DFT results

kesterite Cu2ZnSiS4 (space group I-4)
functional: DFT (PBEsol)
volume per atom: 18 Å^3/atom
experiment: Cu2ZnSiS4 (Pmn21): volume = 18.26 Å³/atom (296 K, diffraction)

TiSeTe, sheet, +2% uniaxial strain along the shortest lattice vector, other dimensions fixed
functional: DFT (PBE)
density of electronic states g(E) within roughly 0.2 eV on either side of the Fermi level: 0.400 states/eV per atom
ΔE vs. the undeformed cell: 1.939 meV atom⁻¹
uniaxial membrane stress (negative in compression): 0.972 N/m

orthorhombic HfCSi (space group Fdd2), pressure: 1.5 GPa
functional: DFT (PBE)
density of electronic states g(E) within roughly 0.2 eV on either side of the Fermi level: 0.232 states/eV per atom

ZrSi3O8 (space group P2/m)
functional: DFT-LDA
remark: doubtful
direction-averaged optical dielectric constant: 4.202
isotropically averaged refractive index n(λ → ∞): 2.050

wurtzite AlN (space group P63mc), +1.6% biaxial strain in the (11-20) plane
functional: MEAM (force field)
softest optical mode frequency at q = 0 (negative if unstable): 181.8 cm⁻¹

fcc Rh
functional: r2SCAN+rVV10
density of electronic states g(E) within roughly 0.2 eV on either side of the Fermi level: 1.270 states/eV per atom
average band velocity magnitude at EF: 6.286 10⁵ m/s
intraband plasma frequency ωp (isotropic average): 10.33 eV
ρ × λ (directional average): 3.241 10⁻¹⁶ Ω m²
experiment: plasma energy = 4.16 eV (from infrared Drude fit, optical); Rh (Fm-3m): product of resistivity and mean free path = 4.5 10⁻¹⁶ Ω m² (film, by Fuchs' model, Fuchs-Sondheimer fit of resistivity against thickness)

W3ZrS4Se4 (space group P-6m2)
functional: PBE+D3(BJ)
volume per atom: 19 Å^3/atom

RuNbN2 (space group P3m1), at 6 GPa
functional: r2SCAN meta-GGA
calculated VBM–CBM gap: 0.0 eV

GeSiN2 (space group P3m1)
functional: GW (G0W0@PBE)
calculated VBM–CBM gap: 2.4 eV

orthorhombic FePtPdNi (space group Pmm2), (001)-plane biaxial strain: +2.4%
functional: EAM (force field)
volume per atom: 13 Å^3/atom

BiSb3Se6, sheet
functional: revPBE
ionization potential: 5.3 eV

TiRuPtAl (space group P4mm)
functional: SevenNet-l3i5 (machine-learned potential)
formation energy: -0.9 eV/atom

trigonal TiSSe (space group P-3m1)
functional: rev-vdW-DF2
volume per atom: 21 Å^3/atom

Mg3SeTe2 (space group I-4m2)
functional: DFT (PBEsol)
remark: doubtful
lattice parameter c: 18.65 Å

wurtzite SiGe (space group P63mc), +3.6% biaxial strain in the (0001) plane
functional: r2SCAN meta-GGA
softest optical mode frequency at q = 0 (negative if unstable): 71.34 cm⁻¹

orthorhombic MgSiN2 (space group Pna2_1), +2% axial strain in the [100] direction
functional: DFT (PBE)
volume per atom: 11 Å^3/atom

B1 PbSe, (111)-plane biaxial strain: +2%
functional: DFT (PBEsol)
ΔE vs. the undeformed cell: 5.162 meV atom⁻¹
average in-plane stress (tensile positive): 1.355 GPa

tetragonal NbAlN (space group P4/nmm)
functional: DFT (PBE)
density of electronic states g(E) within roughly 0.2 eV on either side of the Fermi level: 0.379 states/eV per atom

hcp Sn (space group P63/mmc)
functional: optB88-vdW
softest optical mode frequency at q = 0 (negative if unstable): 29.86 cm⁻¹

orthorhombic GaB3N3As (space group Pmm2)
functional: PBE+D3(BJ)
mass per unit volume: 3.707 g/cm³
average nearest-neighbor distance ⟨dNN⟩: 1.566 Å
lattice constant a: 2.850 Å
length of lattice vector b: 6.722 Å
lattice parameter c: 5.123 Å
average As-site bond length (3 nearest neighbors): 1.865 Å

tetragonal ordered PbS0.2Se0.8 (space group I4/mmm)
functional: MACE-MPA-0 (machine-learned potential)
remark: without LO-TO splitting
top zone-centre optical mode: 210 cm⁻¹

cubic Au3Cu (space group Pm-3m)
functional: PET-OMAD-S (machine-learned potential)
G_VRH: 34.57 GPa
Young's modulus E in the Hill approximation: 96.58 GPa
single-crystal elastic constant C11: 190.3 GPa
single-crystal elastic constant C12: 139.5 GPa
single-crystal elastic constant C44: 42.47 GPa
Voigt-Reuss-Hill Poisson ratio ν_VRH: 0.397

NaO (space group P63/mmc)
functional: r2SCAN meta-GGA
volume per atom: 16 Å^3/atom
experiment: NaO (P-62m): volume = 12.40 Å³/atom (diffraction)

cubic Gd3CSb (space group Pm-3m), +4.5% shear deformation between [110] and [001]
functional: DFT (PBE)
magnetic moment: 4.3 Bohr magnetons per atom